First-principles data

ordered Mg0.5Hg0.5S (space group P-4m2) by r2SCAN meta-GGA => splitting between the lowest and next conduction bands at the conduction band minimum 2.71 eV, minimum VB1–VB2 splitting over states near the VBM 0.00 eV, effective hole mass m_h* along the direction of smallest mass 0.92 m0, largest principal effective mass of holes 1.33 m0, energy separation between the VBM and the opposite-spin valence band edge 0.00 eV, energy separation between the highest and second-highest valence bands at the VBM k-point 0.00 eV
ordered Cd0.25Zn0.75Se (space group P-43m) by r2SCAN meta-GGA => splitting between the lowest and next conduction bands at the conduction band minimum 1.84 eV, minimum VB1–VB2 splitting over states near the VBM 0.00 eV, effective hole mass m_h* along the direction of smallest mass 0.75 m0, largest principal effective mass of holes 0.75 m0, energy separation between the VBM and the opposite-spin valence band edge 0.00 eV, energy separation between the highest and second-highest valence bands at the VBM k-point 0.00 eV
Tl2PbMo2O8 (space group R-3m) by r2SCAN+rVV10 => splitting between the lowest and next conduction bands at the conduction band minimum 0.00 eV, minimum VB1–VB2 splitting over states near the VBM 0.22 eV, effective hole mass m_h* along the direction of smallest mass 1.48 m0, largest principal effective mass of holes 3.09 m0, energy separation between the VBM and the opposite-spin valence band edge 0.00 eV, energy separation between the highest and second-highest valence bands at the VBM k-point 0.38 eV
spinel ZnGa2O4 (space group Fd-3m) by r2SCAN+rVV10 => splitting between the lowest and next conduction bands at the conduction band minimum 3.58 eV, minimum VB1–VB2 splitting over states near the VBM 0.00 eV, effective hole mass m_h* along the direction of smallest mass 2.05 m0, largest principal effective mass of holes 2.05 m0, energy separation between the VBM and the opposite-spin valence band edge 0.00 eV, energy separation between the highest and second-highest valence bands at the VBM k-point 0.38 eV
ZrNbO4F (space group P222_1) by r2SCAN+rVV10 => splitting between the lowest and next conduction bands at the conduction band minimum 0.13 eV, minimum VB1–VB2 splitting over states near the VBM 0.00 eV, effective hole mass m_h* along the direction of smallest mass 1.40 m0, largest principal effective mass of holes 6.56 m0, energy separation between the VBM and the opposite-spin valence band edge 0.00 eV, energy separation between the highest and second-highest valence bands at the VBM k-point 0.06 eV
wurtzite InP by r2SCAN+rVV10 => splitting between the lowest and next conduction bands at the conduction band minimum 0.41 eV, minimum VB1–VB2 splitting over states near the VBM 0.00 eV, effective hole mass m_h* along the direction of smallest mass 0.62 m0, largest principal effective mass of holes 0.98 m0, energy separation between the VBM and the opposite-spin valence band edge 0.00 eV, energy separation between the highest and second-highest valence bands at the VBM k-point 0.00 eV; vs measured: InP (P63mc): hole mass 0.25 m_e (nanostructure, in the basal plane, magneto-photoluminescence up to 29 T)
PrMnO4 (space group I4_1/amd) by r2SCAN+rVV10 => splitting between the lowest and next conduction bands at the conduction band minimum 0.57 eV, minimum VB1–VB2 splitting over states near the VBM 0.06 eV, effective hole mass m_h* along the direction of smallest mass 1.59 m0, largest principal effective mass of holes 10.41 m0, energy separation between the VBM and the opposite-spin valence band edge 0.00 eV, energy separation between the highest and second-highest valence bands at the VBM k-point 0.16 eV
BiCdS2Cl (space group Pnma) by r2SCAN+rVV10 => splitting between the lowest and next conduction bands at the conduction band minimum 0.34 eV, minimum VB1–VB2 splitting over states near the VBM 0.01 eV, effective hole mass m_h* along the direction of smallest mass 1.84 m0, largest principal effective mass of holes 2.62 m0, energy separation between the VBM and the opposite-spin valence band edge 0.00 eV, energy separation between the highest and second-highest valence bands at the VBM k-point 0.29 eV